Computed values

| crystal | symmetry | case | observed | functional | remark | result |
|---|---|---|---|---|---|---|
| Na6MgCl8 | Fm-3m | - | - | r2SCAN+rVV10 | - | formation enthalpy -2.17 eV atom⁻¹ |
| rhombohedral Ta2W4Mo | R-3m | - | - | r2SCAN | - | crystallographic density Dx 17.29 g/cm^3; formation energy with respect to competing phases 0 meV per atom; cohesive energy (E_coh) 7.76 eV atom⁻¹; electronic density of states at the Fermi level N(EF) 0.37 per eV per atom |
| monoclinic Sr2W2N5 | C2/m | (20-1) slab | - | r2SCAN | perhaps lowered by a distortion | specific surface energy 0.87 J/m2 |
| PrNb2Ir2 | I4/mmm | (103) surface | - | PBEsol | - | work function 3.58 eV |
| tetragonal Fe3Rh4Si | I4/mmm | - | - | r2SCAN | - | maximum on-site magnetic moment 3.38 μB; magnetization 1.39 T; unsigned degree of spin polarisation at EF 51 %; ferromagnetic stabilization energy relative to the lowest competing magnetic order 13 meV per magnetic atom |
| orthorhombic ordered V5Ge1.5Si1.5 | Fmm2 | (001) slab | - | r2SCAN | on the first side of (001), next to Ge and V | energy of dissociatively adsorbed H2 with adjacent fragments, using the r²SCAN functional -0.79 eV |
| Cu2Ga2Se3S | C2 | neutral Ga vacancy | - | r2SCAN+rVV10 | - | vacancy-induced change in total magnetic moment 1 μB |
| rhombohedral UZrC2 | R-3m | - | - | PBEsol | - | formation enthalpy -0.52 eV atom⁻¹ |
| cubic ordered NbW0.5Mo0.5 | Fm-3m | - | - | r2SCAN | - | net magnetic moment μ 0.00 μB/atom |
| tetragonal Ti3Ge | I-4 | - | - | r2SCAN | the magnetic order is undecided | maximum on-site magnetic moment 0.39 μB; magnetization 0.00 T; unsigned degree of spin polarisation at EF 0.00 %; ferromagnetic stabilization energy relative to the lowest competing magnetic order -3 meV per magnetic atom |
| orthorhombic Ga2SbTe3 | Immm | (001) slab | - | RPBE | - | work function 4.43 eV |
| monoclinic Ba3Mo2O8 | C2/c | (310) slab | - | r2SCAN | - | specific surface energy 0.56 J/m2 |
| Li2CeCl6 | P-31m | - | - | r2SCAN+rVV10 | - | formation enthalpy -2.20 eV atom⁻¹ |
| cubic ZrPd6Bi | Fm-3m | - | - | r2SCAN | - | formation enthalpy -0.45 eV atom⁻¹ |
| CuAl2-type chromium diantimonide | I4/mcm | non-spin-polarized | CrSb2 (Pnnm): volume = 22.59 Å³/atom (diffraction) | r2SCAN | - | volume per atom 19.2 Å3/atom |
| monoclinic Pr4Mg3Ru2 | P2/m | - | - | r2SCAN | - | crystallographic density Dx 5.68 g/cm^3; formation energy with respect to competing phases 50 meV per atom; electronic density of states at the Fermi level N(EF) 0.86 per eV per atom |
| orthorhombic MnIrSi | Pnma | (100) slab | - | r2SCAN | - | specific surface energy 1.85 J/m2 |
| La5AgSe8 | I-4 | - | - | QSGW | - | calculated band gap 2.70 eV |
| InGa3As4 | P-43m | - | - | HSE06+D3 | - | volume per atom 23.3 Å3/atom |
| tetragonal InAsS4 | I-4 | - | - | HSEsol | - | net magnetic moment μ 0.00 μB/atom |
| 3R-niobium diselenide | - | - | volume = 21.62 Å³/atom (diffraction) | rev-vdW-DF2 | - | volume per atom 21.8 Å3/atom |
| Ag3BO3 | R-3c | - | volume = 13.59 Å³/atom (diffraction) | r2SCAN | - | volume per atom 13.6 Å3/atom |
| tetragonal Cu6Cd3SnGe2S12 | I-42m | - | - | r2SCAN | - | crystallographic density Dx 4.67 g/cm^3; formation energy with respect to competing phases 7 meV per atom; cohesive energy (E_coh) 3.55 eV atom⁻¹ |
| Magnéli phase tetravanadium heptoxide | - | - | cohesive energy = 6.0567 eV per atom (triclinic, 0 K) | r2SCAN | - | crystallographic density Dx 4.76 g/cm^3; formation energy with respect to competing phases -4 meV per atom; cohesive energy (E_coh) 6.18 eV atom⁻¹; electronic density of states at the Fermi level N(EF) 0.33 per eV per atom |